DFT results

| Crystal | Symmetry | Case | Theory | Remark | Result | lab value |
|---|---|---|---|---|---|---|
| TaRhCo2 | P4/mmm | -3% biaxial strain in the (100) plane | LDA | - | density of electronic states g(E) within roughly 0.2 eV on either side of the Fermi level 0.915 states/eV per atom; ⟨vF⟩ 2.984 10⁵ m/s | - |
| HfRh5 | Cmmm | at 6 GPa | OFR2 | - | density of electronic states g(E) within roughly 0.2 eV on either side of the Fermi level 1.090 states/eV per atom | - |
| NiNb₄ | C2/m | using the WNb₄ cell parameters | PBEsol | - | density of electronic states g(E) within roughly 0.2 eV on either side of the Fermi level 1.150 states/eV per atom | - |
| Ag2MoBr6 | R-3 | - | LDA | - | density of electronic states g(E) within roughly 0.2 eV on either side of the Fermi level 0.528 states/eV per atom; spin polarization around the Fermi energy 99.75 %; largest on-site spin moment 1.661 Bohr magnetons | - |
| CaIr2Ga2 | P4/mbm | - | r2SCAN | - | density of electronic states g(E) within roughly 0.2 eV on either side of the Fermi level 0.265 states/eV per atom | - |
| ZrTiTe₄ | P2/m | under uniaxial strain of +2% in the [001] direction, other dimensions fixed | v2-sregTM | - | density of electronic states g(E) within roughly 0.2 eV on either side of the Fermi level 0.340 states/eV per atom | - |
| MnPdP | P-62m | spins up-up-down | PBEsol | - | density of electronic states g(E) within roughly 0.2 eV on either side of the Fermi level 0.629 states/eV per atom; spin polarization around the Fermi energy -5.77 %; largest on-site spin moment 2.966 Bohr magnetons; energy relative to the solution from a ferromagnetic initial guess 18.84 meV per Mn atom | - |
| SnSe | P63/mmc | on the lattice of SnS | PBEsol | - | density of electronic states g(E) within roughly 0.2 eV on either side of the Fermi level 0.250 states/eV per atom; ⟨vF⟩ 7.584 10⁵ m/s | - |
| Rh₃Cu₇ | Cm | - | r2SCAN | - | density of electronic states g(E) within roughly 0.2 eV on either side of the Fermi level 0.756 states/eV per atom | - |
| RuCu₃Al₃ | R3m | - | PBEsol | - | density of electronic states g(E) within roughly 0.2 eV on either side of the Fermi level 0.555 states/eV per atom | - |
| SrAuBi | P-6m2 | - | WC | - | density of electronic states g(E) within roughly 0.2 eV on either side of the Fermi level 0.310 states/eV per atom; ⟨vF⟩ 3.966 10⁵ m/s | - |
| Pd₃Co | P6₃/mmc | - | PBEsol | - | density of electronic states g(E) within roughly 0.2 eV on either side of the Fermi level 1.378 states/eV per atom; spin polarization around the Fermi energy -73.25 %; largest on-site spin moment 2.074 Bohr magnetons | Pd3Co (alloy, Fm-3m): ordered moment = 2 μB (for Co, neutron diffuse scattering) |
| Sc5As4Se | I4/m | - | r2SCAN | - | density of electronic states g(E) within roughly 0.2 eV on either side of the Fermi level 0.211 states/eV per atom | - |
| CaAg₆Sn₂ | P4/mmm | - | PBEsol | - | density of electronic states g(E) within roughly 0.2 eV on either side of the Fermi level 0.245 states/eV per atom | - |
| ZrSe₂ | R3̄m | using the ZrS₂ cell parameters | r2SCAN+D3(BJ) | - | density of electronic states g(E) within roughly 0.2 eV on either side of the Fermi level 0.056 states/eV per atom | - |
| BaNiPdP4 | I-4m2 | -0.5% uniaxial strain along [100] | r2SCAN | - | density of electronic states g(E) within roughly 0.2 eV on either side of the Fermi level 0.351 states/eV per atom; ΔE vs. the undeformed cell -0.073 meV/atom; longitudinal stress in uniaxial tension (+) or compression (−) 0.108 GPa | - |
| IrPtNi₂Si₅ | Imm2 | - | r2SCAN | - | density of electronic states g(E) within roughly 0.2 eV on either side of the Fermi level 0.336 states/eV per atom | - |
| nickeline (NiAs) | P6₃/mmc | - | rSCAN | - | density of electronic states g(E) within roughly 0.2 eV on either side of the Fermi level 0.486 states/eV per atom; ⟨vF⟩ 6.061 10⁵ m/s | - |
| CdSnS | P3m1 | +1.2% (0001) biaxial strain | LDA | - | density of electronic states g(E) within roughly 0.2 eV on either side of the Fermi level 0.324 states/eV per atom; ⟨vF⟩ 6.942 10⁵ m/s | - |
| SrAu₂Sn₂ | P4/nmm | using the SrAu₂Zn₂ cell parameters | HISS+SOC | doubtful | density of electronic states g(E) within roughly 0.2 eV on either side of the Fermi level 0.317 states/eV per atom | - |
| NiSbSe₄ | C2/m | at 0.5 GPa | r2SCAN+rVV10 | - | density of electronic states g(E) within roughly 0.2 eV on either side of the Fermi level 0.613 states/eV per atom | - |
| Ba₂IrO₄ | I4/mmm | +2% (001) biaxial strain | PBEsol | - | density of electronic states g(E) within roughly 0.2 eV on either side of the Fermi level 0.581 states/eV per atom; ΔE vs. the undeformed cell 10.27 meV/atom; average of the two in-plane principal stresses (tension taken as positive) 5.439 GPa | - |
| ScPt₂Ag | P4/mmm | - | r2SCAN | - | density of electronic states g(E) within roughly 0.2 eV on either side of the Fermi level 0.164 states/eV per atom; ⟨vF⟩ 5.658 10⁵ m/s; Voigt–Reuss–Hill shear modulus 74.47 GPa; E_Hill 195.8 GPa; elastic stiffness coefficient c11 246.1 GPa; elastic stiffness coefficient c12 132.9 GPa | - |
| Rh₇Zn | Fm3̄m | - | r2SCAN | doubtful | density of electronic states g(E) within roughly 0.2 eV on either side of the Fermi level 1.117 states/eV per atom | - |